r2SCAN+rVV10 run on ScHf2N3 (P-3m1) finished: K0 = 261 GPa
r2SCAN run on monoclinic FeMnY₂O₆ (#14) (remark: the magnetic order is undecided) finished: magnetic moment = 0.1 Bohr magnetons per atom
r2SCAN+rVV10 run on tetragonal Bi₄Au₂K (#136), (100) facet finished: WF = 3.3 eV
r2SCAN+U run on triclinic Ni₃Na₂O₅ (#2) finished: D_calc = 5.13 g/cc, decomposition energy ΔEd (compound minus competing phases) = 31 meV/atom
r2SCAN+rVV10 run on trigonal CuTmSe₂ (#156) finished: ΔHf = -1.4 eV atom⁻¹
r2SCAN+D4 run on 2H-tungsten diselenide finished: K0 = 49 GPa; vs experimental value: bulk modulus 72 GPa
HSE06 run on tetragonal BeMg₃S₄ (#121) finished: calculated direct band gap = 4.52 eV
r2SCAN run on cubic Ti₇SiN₈ (#225) finished: modulus of rigidity = 179 GPa, E-modulus = 445 GPa
r2SCAN run on LaScSi (I4/mmm) finished: K0 = 65 GPa
r2SCAN run on rhombohedral PtSi₆₄ (#166) finished: D_calc = 2.54 g/cc, decomposition energy ΔEd (compound minus competing phases) = 38 meV/atom, E_coh = 4.67 eV atom⁻¹
RPBE run on tetragonal Al₅Mn₃ (#139), (114) facet finished: adsorption energy of atomic nitrogen at the GGA-RPBE level = -0.41 eV
r2SCAN run on tetragonal MnTa₈ (#139), (110) facet finished: adsorption energy of CO calculated with the r²SCAN functional = -3.04 eV, carbon adsorption energy calculated with the r²SCAN functional = -0.01 eV, r2SCAN adsorption energy of C relative to that of CO = 3.03 eV
RPBE run on orthorhombic W₃B₂ (#70), (010) facet, slab: large finished: *OH adsorption energy ΔE from RPBE = -2.079 eV
r2SCAN run on L12 FePt3 (Pm-3m), neutral Fe vacancy, Fe-rich finished: E_form = 1.7 eV
HSE06, as a correction to r2SCAN run on orthorhombic AlCuTeSe (#24), (110) facet finished: E_vac − E_VBM (HSE06) = 5.76 eV, electron affinity χ calculated with HSE06 = 3.88 eV
r2SCAN+rVV10 run on Zr3Fe4Si4 (Immm), (121) surface finished: surface energy = 2.1 J/m^2
PBEsol run on YMnSi (P4/nmm) finished: D_calc = 5.37 g/cc, decomposition energy ΔEd (compound minus competing phases) = 40 meV/atom, electronic DOS g(EF) = 0.84 per eV per atom
r2SCAN run on Cu2SnSeS2 (Cmc21), (100) surface (remark: on (100), next to S) finished: H₂ dissociation barrier starting from the gas-phase molecule at the r2SCAN level = 1.85 eV, r2SCAN dissociative adsorption energy of H₂ (adjacent fragments) = 0.47 eV, r2SCAN TS energy for H₂ dissociation relative to the gas-phase molecule and clean surface = 1.85 eV
r2SCAN run on hexagonal Ni₆LaGe₄ (#187), (202̄1) facet, no spin finished: surface energy = 1.3 J/m^2
r2SCAN run on Y12Ni6Te (Im-3) finished: ΔHf = -0.4 eV atom⁻¹
G0W0@r2SCAN run on monoclinic AcTlO₃ (#11) finished: lowest direct QP gap from one-shot GW starting from r2SCAN = 3.04 eV, energy of the minimum direct gap above Eg in r²SCAN-based G₀W₀ = 0.32 eV
r2SCAN run on Sc5Si3 (P63/mcm) finished: ΔHf = -0.8 eV atom⁻¹; vs experimental value: formation enthalpy -719.1 kJ/mol (solute-solvent drop calorimetry at 1473 K)
r2SCAN+rVV10 run on IrSb3 (Im-3) finished: ΔHf = -0.4 eV atom⁻¹; vs experimental value: formation enthalpy -182 kJ/mol (powder, high-temperature direct synthesis calorimetry)
r2SCAN run on cubic InPr₃O (#221), (100) facet finished: surface energy = 1.0 J/m^2
r2SCAN run on rhombohedral SnTi₃Nd₄O₁₄ (#166) finished: K0 = 193 GPa
r2SCAN run on MnPd7 (Fm-3m), (110) surface finished: surface energy = 1.8 J/m^2
r2SCAN run on triclinic W₃TeO₁₂ (#1) finished: ΔHf = -2.0 eV atom⁻¹
r2SCAN run on cubic Pd₆Ca₂Sb (#225), (100) facet finished: WF = 3.3 eV
HSEsol run on tetragonal Al₁₆BiPb₇Te₃₂ (#97) (remark: the magnetic order is undecided) finished: largest atom-resolved magnetic moment = 0.38 Bohr magnetons, magnetization = 0.01 T
r2SCAN+rVV10 run on zinc-blende BeSe (F-43m) finished: volume = 17 Å³ per atom
r2SCAN+U run on monoclinic VCa₂O₃ (#12) finished: volume = 12 Å³ per atom
r2SCAN+rVV10 run on monoclinic NiFe₃As₄ (#6), (001) facet finished: surface energy = 1.4 J/m^2